Computed values

Crystal  Space group  Case  Functional  Remark  Computed smallest direct gap [eV]  measured
K2Ca2AsBi  P4mm  -  GW (G0W0@PBE)  -  1.369  -
tetragonal ordered Ga0.8Al0.2Sb  #82  -  HSE06@PBE  -  0.988  Ga0.8Al0.2Sb (alloy, F-43m): band gap = 0.94 eV (300 K, cast ingot, p-type 8.6e17 to 2.8e18 cm-3, optical)
orthorhombic bismuth orthoniobate  -  under +3% shear between [100] and [010]  r²SCAN  -  3.581  BiNbO4 (P-1): optical gap = 3.36 eV (at an unstated temperature, by diffuse reflectance, on a polycrystal)
Si3TiO8  Cmmm  -  RPBE  -  2.280  -
BiSbSe3  -  2D sheet  WC  -  0.843  -
orthorhombic Rb2PbO3  #36  -  PBE  -  1.312  -
otavite (CdCO3)  R-3c  +3% biaxial strain in the (0001) plane  PBEsol  -  3.476  -
cubic ordered InAs0.75P0.25  #215  -  HSE06  -  0.435  -
trigonal ordered Sn0.5Ge0.5S2  #164  lattice parameters set to SnGeSe4 values  HSE06  -  1.570  -
trigonal ZrSnS3Se  #156  (0001) biaxial strain, ε = -2.4%  GW (G0W0@PBE)  -  1.896  -
rhombohedral lutetium orthoaluminate  #160  -  HSE06  -  5.394  -
HfZr2SnS8  I-4  -  r²SCAN  -  1.461  -
ordered WS1.5Se0.5  -  2D sheet, uniaxial Δa/a_0 = +3%, with a the shortest lattice vector  r²SCAN  -  1.899  -
monoclinic ordered SnS0.25Se0.75  #6  at 6 gigapascals  GW (G0W0@PBE)  doubtful: the step to a band edge, which was taken from another method's bands, may not hold here  0.405  SnS0.25Se0.75 (alloy, Pnma) at ambient pressure: band gap = 0.94 eV (300 K)
trigonal ordered In0.5Ga0.5S0.5Se0.5  #156  +4.5% (0001) biaxial strain, out-of-plane dimension fixed  HSE06@PBE  doubtful: a single step from semilocal orbitals may not be sound here  0.663  -
hexagonal ordered In0.5Ga0.5Se  #187  lattice parameters set to InGaS2 values  RPBE+D3  -  1.054  -
NaLaZr2O6  Cmmm  -  HSEsol  -  4.443  -
SnPtS4  -  2D sheet, +0.5% in-plane biaxial strain  TPSS  -  1.863  -
hexagonal lanthanum sesquioxide  -  (0001) biaxial strain, ε = -3%  LDA (VWN)  -  3.776  La2O3 (C-form, Ia-3): optical gap = 5.6 eV (film, onset of strong absorption, UV absorption edge)
zinc-blende ZnSe  -  -  WC  -  1.330  band gap = 2.8 eV (cubic)
tetragonal ordered Hf0.5Zr0.5GeO4  #82  -  PBEsol  -  3.998  -
ordered GaSe0.5S0.5  -  2D sheet, +1% in-plane biaxial strain  revPBE  -  2.228  -
trigonal Ga2AlN3  #156  (0001) biaxial strain, ε = +3%  HSEsol  -  3.163  Ga2AlN3 (alloy, P63mc): band gap = 4.09 eV (film, photoluminescence peak)
rhombohedral ordered Mg3P0.5As1.5  #166  -  HSE03  -  1.298  -